Calculated properties

1. Cd$_4$SSe$_3$ (space group P4/mmm): rev-vdW-DF2 volume 22.3 Å³ per atom
2. CdZn4Se5 (space group I-4m2): PBE mean electron mass 0.08 electron masses
3. BiSb3Se6 (space group R3m), -3% biaxial strain in the (0001) plane: PET-OMat-S+D3(BJ) (machine-learned potential) energy relative to the unstrained cell 10.69 meV/atom, mean in-plane stress, positive in tension -2.096 GPa
4. tantalum vanadium nitride (TaVN$_2$) (space group P-6): LDA density of states within about 0.4 eV of the Fermi level 0.221 states/eV per atom
5. lithium calcium aluminum fluoride (LiCaAlF$_6$) (space group P312): PBEsol (remark: without LO-TO splitting) top optical phonon 578 cm⁻¹
6. Ge$_2$Sb$_2$Te$_5$ (space group Cm): rev-vdW-DF2 energy of formation -0.09 eV per atom [experiment: Ge2Sb2Te5 (layered tetradymite-like, P-3m1): formation enthalpy -96.16 kJ/mol (298 K, silver-saturated, extrapolated from 455-505 K, EMF of galvanic cells)]
7. lithium lead vanadium fluoride (LiPbV$_2$F$_9$) (space group C2/c): r²SCAN net moment 0.00 μB per atom
8. SrMgS2 (space group R-3m): PBEsol lattice constant a 3.950 Å, lattice constant c 19.31 Å, density 3.362 g/cm³, mean distance to the nearest neighbour 2.734 Å
9. In$_4$PAsSb$_2$ (space group Fmm2): LDA theoretical band gap 0.00 eV
10. palladium arsenide (Pd$_3$As) (space group I-4), +2% biaxial strain in the (001) plane, other dimensions held: r²SCAN density of states within about 0.4 eV of the Fermi level 0.431 states/eV per atom, energy relative to the unstrained cell 11.79 meV/atom, mean in-plane stress, positive in tension 5.879 GPa
11. anatase-type ZrO2 (space group I41/amd): PBEsol density 4.810 g/cm³, mean distance to the nearest neighbour 2.064 Å, lattice constant a 3.996 Å, lattice constant c 10.66 Å, mean distance from the Zr site to its 6 nearest neighbours 2.091 Å [experiment: ZrO2 (phase not stated): density 5.73 g/cm³ (given as specific gravity)]
12. H2Mg2SiO5 (space group Imm2), -1% biaxial strain in the (001) plane: r²SCAN lattice constant a 8.385 Å, lattice constant b 10.62 Å, lattice constant c 5.113 Å, density 2.315 g/cm³, mean distance to the nearest neighbour 1.457 Å, shortest distance from Si to its first shell of neighbours 1.619 Å
13. scandium indium nitride (Sc$_2$InN$_3$) (space group Immm), -3% uniaxial strain along [010]: PBE lattice constant a 3.280 Å, lattice constant b 4.451 Å, lattice constant c 9.785 Å, density 5.736 g/cm³, mean distance to the nearest neighbour 2.227 Å, shortest distance from In to its first shell of neighbours 2.225 Å
14. PtZnAl intermetallic (space group F-43m): PBEsol density of states within about 0.2 eV of the Fermi level 0.393 states/eV per atom, mean Fermi velocity 9.754 10⁵ m/s
15. SnF2Br2 (space group Cmmm), +1.2% biaxial strain in the (010) plane: rVV10 (remark: without LO-TO splitting) top optical phonon 353 cm⁻¹
16. magnesium palladium oxide (Mg$_2$Pd$_3$O$_8$) (space group P6$_3$mc): PET-OMAD-S (machine-learned potential) lowest optical phonon at the zone centre (negative if imaginary) 76.07 cm⁻¹
17. manganese indium gallium carbide (Mn$_6$InGaC$_2$) (space group P4/mmm): AM05 (remark: doubtful: it includes the strain energy of another functional's geometry) energy of formation -0.09 eV per atom
18. CsRbTeI6 (space group F-43m), +3% uniaxial strain along [001]: PBEsol energy relative to the unstrained cell 1.333 meV/atom, uniaxial stress, positive in tension 0.351 GPa
19. chromium fluoride (CrF$_2$) (space group P2$_1$/c), +2.25% uniaxial strain along [100]: HSEsol largest spin moment on one atom 3.776 μB [experiment: unstrained CrF2 (monoclinic distorted rutile, P21/c): ordered moment 3.6 μB (for Cr, neutron powder diffraction)]
20. zirconium titanium molybdenum nitride (ZrTi$_2$MoN$_4$) (space group P4/mmm): PBEsol density 6.926 g/cm³, mean distance to the nearest neighbour 2.108 Å, lattice constant a 3.064 Å, lattice constant c 8.656 Å, mean distance from the Zr site to its 6 nearest neighbours 2.177 Å
21. CoAgAl$_2$ intermetallic (space group P4mm): LDA net moment 0.14 μB per atom
22. Cd$_5$PbSe$_5$Te (space group Cm): PBEsol theoretical smallest direct gap 1.192 eV
23. gallium scandium nitride (GaScN$_2$) (space group Cm): LDA energy of formation -1.57 eV per atom
24. magnesium cadmium zinc oxide (Mg$_2$CdZnO$_4$) (space group P3m1), +6.75% shear strain between [1-100] and [0001]: PBE0@PBE theoretical smallest direct gap 3.121 eV
25. C15 Al$_2$Sc, +3% biaxial strain in the (001) plane: PBEsol density of states within about 0.2 eV of the Fermi level 0.630 states/eV per atom, energy relative to the unstrained cell 20.56 meV/atom, mean in-plane stress, positive in tension 5.775 GPa
26. Cs2Pb2Br5I (space group Cmmm), +1.6% biaxial strain in the (010) plane: LDA volume 40.8 Å³ per atom
27. TaMo3S8 (space group Imm2), -1% uniaxial strain along [010]: PBE+D3(BJ) theoretical band gap 0.00 eV
28. vanadium tantalum carbide (VTaC$_2$) (space group R-3m), +1.5% uniaxial strain along [0001]: PET-OMat-S (machine-learned potential) volume 10.3 Å³ per atom
29. Mo3VSe8 (space group Pmm2): optB88-vdW volume 21.3 Å³ per atom
30. Ni3AuAg2 (space group P-3m1): MACE-MPA-0 (machine-learned potential) (remark: without LO-TO splitting) top optical phonon 186 cm⁻¹
31. MoHfN$_2$F$_2$ (space group P-4m2), on the lattice of HfZrN2F2: revPBE (remark: doubtful: the gap is so narrow that the bands may be crossed or inverted) theoretical band gap 0.13 eV
32. B2 GaCo (space group Pm-3m): LAK density of states within about 0.2 eV of the Fermi level 0.495 states/eV per atom, mean Fermi velocity 2.476 10⁵ m/s